ordered Sn0.5Si0.5O2 (P2) by rigid-ion Morse (force field) → lowest zone-center optical phonon frequency (negative if imaginary) 23.86 cm⁻¹
CoFe (Cmm2), +4.5% biaxial strain in the (010) plane by MACE-MPA-0 (machine-learned potential) → mean atomic volume 12 A^3/atom; vs measured: unstrained CoFe (Pm-3m): volume = 11.66 Å³/atom (diffraction)